First-principles data

At the LDA level, neutral antisite Sn on the vanadium sublattice (Sn_V) in orthorhombic VSnS4 (space group Imma) (36-atom simulation cell) shows a density of states within about 0.4 eV of the Fermi level of 0.446 states/eV per atom, a spin polarisation near the Fermi level of 28.84 %, a net spin moment of the cell of 3.518 μB and a largest spin moment on one atom of 0.997 μB. According to r2SCAN+SOC, a neutral vacant Cu site (Va_Cu) (4-fold site) in tetragonal La2Cu3Ga4Al (space group P-4m2) (30-atom simulation cell) has a density of states within about 0.4 eV of the Fermi level of 0.446 states/eV per atom. At the HSE06 level, NbMo3Co3 (space group P-6m2) shows a calculated band gap of 0.00 eV. At the GFN1-xTB (tight binding) level, monoclinic B5N3As2 (space group Cm) shows a bulk modulus of 249 GPa. According to HSE06+D3, a two-dimensional (2D) nanosheet of monoclinic Bi2Sb2Se3Te3 (space group P2/m) (2-layer stack) has an ionization potential of 5.40 eV. According to HISS, a two-dimensional (2D) nanosheet of orthorhombic PdF4 (space group Cmce) (layer count 1) (remark: doubtful) has a calculated band gap of 1.73 eV. According to vdW-DF-cx, the (0001) rhombohedral NiGeO3 surface (space group R-3) (13.6 Å thin film) has a net moment of 0.40 μB per atom. At the r2SCAN+D3(BJ) level, a neutral vacant S site (Va_S) (site 3 of 4) in monoclinic Hf3VS8 (space group P2/m) (24-atom simulation cell) shows a mean outward shift of the defect site's first shell of neighbours of 0.049 Å and a largest shift of a host atom of 0.054 Å. At the HSE06 level, a neutral Zr-on-Te antisite in Zr6AlTe2 (space group P31m) (27-atom cell, from the pure elements) (remark: doubtful: it includes the strain energy of another functional's geometry) shows a defect formation energy of 3.73 eV. According to rev-vdW-DF2, a Sc substitutional on Ta (Sc_Ta) (site 1 of 2) in orthorhombic ordered Ta0.75Nb0.25W (space group Pmmm) (8.33% Sc substitution) has a density of states within about 0.4 eV of the Fermi level of 0.814 states/eV per atom. According to PBEsol, a Se substitutional on Ru (Se_Ru) in FeSi-type RuGe (sublattice concentration 1/16) has a substitution energy of 2.65 eV. At the r2SCAN level, the (101) surface of MgHf4Zn (space group P4/mmm) (12.2 Å film) shows a surface energy of 1.93 J/m². According to r2SCAN, Ga substituting for Al in VMoMnFeAl (space group R3m) (1 in 7) has a substitution energy of 0.42 eV. According to PBEsol, tetragonal ordered Sn0.5Ge0.5O2 (space group I41md) has an energy of formation of -1.70 eV per atom. At the r2SCAN level, orthorhombic Y2ScInN4 (space group Pmm2) shows a mean electron mass of 0.31 electron masses. According to rVV10, a Nb substitutional on Ti (Nb_Ti) in trigonal TiSnS2Se2 (space group P-3m1) (sublattice concentration 1/4) has a substitution energy of 0.94 eV. According to r2SCAN, a neutral Ca-on-Ga antisite (site 2 of 3) in Ca2Pt3InGa4 (space group P-4m2) (30-atom cell) has a density of states within about 0.4 eV of the Fermi level of 0.417 states/eV per atom. According to r2SCAN, CoIr3Sb4P4 (space group P1) (remark: doubtful) has a mean electron mass of 0.43 electron masses. At the optB88-vdW level, the (110) surface of Ba3LaAg4 (space group P4/mmm) (5.6 Å film) shows a work function of 1.47 eV. At the PBEsol level, the (100) orthorhombic InMnF3 surface (space group Ama2) (4.1 Å thin film) (remark: not the ground state) shows an electron affinity of 2.99 eV. According to PBEsol, MnCu3O4 (space group Fmmm) (remark: doubtful) has an energy of mixing from CuO and MnO in the P42/mmc structure of -50.90 meV/atom. At the PBEsol level, a neutral vacant vanadium site (Va_V) (site 1 of 3) in monoclinic TiV3O8 (space group Pm) (24-atom simulation cell) (remark: doubtful: the moment doesn't fit the electron count, so bands are partly filled on this k-mesh) shows a density of states within about 0.4 eV of the Fermi level of 0.292 states/eV per atom, a spin polarisation near the Fermi level of 24.41 %, a net spin moment of the cell of 0.859 μB and a largest spin moment on one atom of 0.214 μB. According to SCAN+rVV10, a neutral vacant Fe site (Va_Fe) in cubic HfFe4Al (space group F-43m) (24-atom cell, chemical potentials of the pure elements) (remark: doubtful: it includes the strain energy of another functional's geometry) has a defect formation energy of 2.38 eV. According to TM, a film with its surfaces parallel to the (110) planes of NiAu2Zn (ca. 8 Å thick) has a work function of 4.87 eV. According to LDA, a P substitutional on N (P_N) (next to 3 Hf and 3 Sc) in trigonal Sc2HfN3 (space group P-3m1) (sublattice concentration 1/12) (remark: doubtful: it includes the strain energy of another functional's geometry) has a substitution energy of 4.19 eV. According to HSE06, a neutral vacant Se site (Va_Se) (4-fold site) in tetragonal In2Se5 (space group I4/m) (28-atom simulation cell) has a calculated widest gap near the Fermi level of 1.353 eV, a calculated gap between filled and empty levels of 0.000 eV, a net spin moment of the cell of 1.999 μB and a largest spin moment on one atom of 0.290 μB. According to PBEsol, tetragonal ScZrRuAg (space group P4mm) has a volume of 18.0 Å³ per atom. At the r2SCAN level, monoclinic Sr3GaSb3 (space group P21/c) shows a lattice constant a of 11.80 Å, a lattice constant b of 14.59 Å, a lattice constant c of 13.55 Å and a β of the conventional cell of 125.0 °. When it is measured, b = 14.509 Å (diffraction, on the paper's own axes). At the PBEsol level, monoclinic Fe4As4Sb3P (space group Cm) shows a density of states within about 0.4 eV of the Fermi level of 0.577 states/eV per atom and an energy of mixing from FeAsP and FeAsSb in the P2/m structure of -4.306 meV/atom. According to HSE06, a neutral vacant As site (Va_As) (site 2 of 2) in trigonal Ti2As (space group P31m) (54-atom simulation cell) has a density of states within about 0.4 eV of the Fermi level of 0.543 states/eV per atom. According to PBEsol, a neutral vacant O site (Va_O) (next to 1 Ta) in monoclinic Ta2VO6 (space group C2/m) (36-atom simulation cell) has a calculated gap between filled and empty levels of 0.000 eV. According to LDA, a neutral Li interstitial defect (Li_i) in orthorhombic ordered ZnSe0.8Te0.2 (space group Imm2) (30-atom cell, chemical potentials of the pure elements) (remark: doubtful: it includes the strain energy of another functional's geometry) has a defect formation energy of 0.14 eV.